{"formula": "YAgSe2", "sg": "Pmm2, no. 25", "xc": "PBE0", "volume per atom [Å³ per atom]": 23.7}
{"formula": "BaSiTe3", "sg": "P-1, no. 2", "xc": "MS-PBEl", "volume per atom [Å³ per atom]": 40.1}
{"formula": "Cd3HgS3Te", "sg": "Cm, no. 8", "xc": "PET-MAD-S 1.6 (machine-learned potential)", "volume per atom [Å³ per atom]": 27.7}
{"formula": "SrH2PbO2Cl2", "sg": "Cm, no. 8", "xc": "HSE03", "volume per atom [Å³ per atom]": 18.3}
{"formula": "HgTe", "sg": "F-43m", "case": "+2% uniaxial strain along [111]", "xc": "PBEsol+D3", "volume per atom [Å³ per atom]": 33.6, "lab value": "unstrained HgTe (F-43m): volume 33.70 Å³/atom (diffraction)"}
{"formula": "Ba5Au2O8", "sg": "I4/mmm, no. 139", "xc": "MACE-MPA-0 (machine-learned potential)", "volume per atom [Å³ per atom]": 18.4}
{"formula": "CuAl2-type In2Cu", "sg": "I4/mcm", "xc": "MS-B86bl", "volume per atom [Å³ per atom]": 19.5}
{"formula": "MnGe", "sg": "P213", "case": "at 5 GPa", "xc": "PBEsol", "volume per atom [Å³ per atom]": 12.1}
{"formula": "Hf3Ge3N8", "sg": "R-3m, no. 166", "case": "-3% equibiaxial strain in (11-20)", "xc": "PBEsol", "volume per atom [Å³ per atom]": 11.3}
{"formula": "Zn2OS", "sg": "Pmmn, no. 59", "xc": "r2SCAN", "volume per atom [Å³ per atom]": 13.5}
{"formula": "ordered Ga0.25Al0.75Sb", "sg": "P3m1, no. 156", "xc": "PET-MAD-S 1.6 (machine-learned potential)", "volume per atom [Å³ per atom]": 29.4}
{"formula": "Mo3In", "sg": "Cmmm, no. 65", "xc": "r2SCAN", "volume per atom [Å³ per atom]": 16.9}
{"formula": "RbNaZnO2", "sg": "C2/m, no. 12", "xc": "r2SCAN", "volume per atom [Å³ per atom]": 15.7}
{"formula": "BaSr4N2Te2", "sg": "C2/m", "xc": "r2SCAN+D3(BJ)", "volume per atom [Å³ per atom]": 30.9}
{"formula": "VIr3", "sg": "Pm-3m, no. 221", "case": "under 3 GPa pressure", "xc": "HSE12+SOC", "volume per atom [Å³ per atom]": 13.5, "lab value": "VIr3 (Pm-3m) at ambient pressure: volume 13.83 Å³/atom (diffraction)"}
{"formula": "Al2Ge2O7", "sg": "C2/m", "xc": "SevenNet-l3i5 (machine-learned potential)", "volume per atom [Å³ per atom]": 11.0, "lab value": "Al2Ge2O7 (C2/c): volume 11.39 Å³/atom (diffraction)"}
{"formula": "AlGa2PAs2", "sg": "I-4m2, no. 119", "case": "+1% axial strain in the [100] direction", "xc": "r2SCAN", "volume per atom [Å³ per atom]": 22.1}
{"formula": "orthorhombic nickel monogermanide", "case": "+3% axial strain in the [010] direction", "xc": "r2SCAN", "volume per atom [Å³ per atom]": 13.4, "lab value": "unstrained NiGe (Pnma): volume 13.40 Å³/atom (diffraction)"}
{"formula": "Nb5Ag", "sg": "Cmmm, no. 65", "xc": "PBEsol", "volume per atom [Å³ per atom]": 17.4}
{"formula": "ordered Cd0.25Zn0.75Te", "sg": "P-4m2, no. 115", "case": "-0.8% equibiaxial strain in (001)", "xc": "PBEsol+U", "volume per atom [Å³ per atom]": 29.0}
{"formula": "NbRh", "sg": "P2/m, no. 10", "xc": "r2SCAN", "volume per atom [Å³ per atom]": 15.7, "lab value": "NbRh (P4/mmm): volume 15.38 Å³/atom (diffraction)"}
{"formula": "Ca2PtSn", "sg": "P4/mmm", "xc": "OFR2", "volume per atom [Å³ per atom]": 23.8}
{"formula": "CoTe", "sg": "P63/mmc", "xc": "r2SCAN", "volume per atom [Å³ per atom]": 17.2}
{"formula": "HgZn2SSe2", "sg": "Imm2", "xc": "r2SCAN+D4+SOC", "volume per atom [Å³ per atom]": 23.3}
{"formula": "TaWRu4", "sg": "Cmmm, no. 65", "xc": "r2SCAN", "volume per atom [Å³ per atom]": 15.2}
{"formula": "NbMoV2C2", "sg": "P4mm, no. 99", "xc": "r2SCAN", "volume per atom [Å³ per atom]": 11.8}
{"formula": "TaFe2In", "sg": "Fm-3m, no. 225", "xc": "r2SCAN+rVV10", "volume per atom [Å³ per atom]": 13.9}
{"formula": "SrMgZn3", "sg": "I-4m2, no. 119", "xc": "r2SCAN", "volume per atom [Å³ per atom]": 21.8}
{"formula": "InAlN2", "sg": "R-3m", "case": "at 12 GPa", "xc": "PET-OMat-S (machine-learned potential)", "volume per atom [Å³ per atom]": 10.1}
{"formula": "Pb6SSe4Te", "sg": "P3m1, no. 156", "xc": "PET-OMat-S (machine-learned potential)", "volume per atom [Å³ per atom]": 30.4}
{"formula": "BaSbO3", "sg": "R-3, no. 148", "xc": "PBEsol", "volume per atom [Å³ per atom]": 15.1}
{"formula": "Sc5GaN6", "sg": "P2/m, no. 10", "xc": "LDA", "volume per atom [Å³ per atom]": 10.6}